First-principles data

DFT-PBEsol run on NaLiMn4S8 (F-43m, cubic) finished: atomic volume = 17 Å3/atom
PBE+U run on Na2Mn2B2O7 (Cc, monoclinic) finished: atomic volume = 13 Å3/atom
DFT-PBEsol run on M'-type YTaO4 finished: atomic volume = 12 Å3/atom; vs observed: volume = 12.22 Å³/atom (diffraction)
DFT-PBEsol run on Y6CoBr10 (P-1, triclinic) finished: atomic volume = 30 Å3/atom
DFT-PBEsol run on Pb2HfTiO6 (I4/m, tetragonal) finished: atomic volume = 13 Å3/atom
DFT-PBEsol run on AgCl (P63mc) finished: atomic volume = 26 Å3/atom; vs observed: AgCl (Fm-3m): volume = 21.33 Å³/atom (diffraction)
DFT-PBE run on In3Al (P4/mmm, tetragonal) finished: atomic volume = 25 Å3/atom
DFT (r2SCAN) run on HfNbTi2O8 (Pmmm, orthorhombic), +1% isotropic strain within the (001) plane finished: atomic volume = 11 Å3/atom